crystal, space group, theory, volume per atom [A^3/atom], lab value
WSnF5, "C2/c, #15", PET-MAD-S 1.6 (machine-learned potential), 15, -
YAgS2, "P-42_1m, #113", r²SCAN, 22, -
SnPt2Se6, "P-31m, #162", r²SCAN+D3(BJ), 24, -
MgAc2O4, I4/mmm, r²SCAN+D4, 15, -
FeCo3Ni3, "R3m, #160", MEAM (force field), 11, -
Hf2CrIn, P4/mmm, r²SCAN, 19, -
TbGa2, "P6/mmm, #191", r²SCAN, 21, volume = 20.94 Å³/atom (diffraction)
ordered YSc1.5Ga0.5N3, "C2/m, #12", GGA-PBEsol, 12, -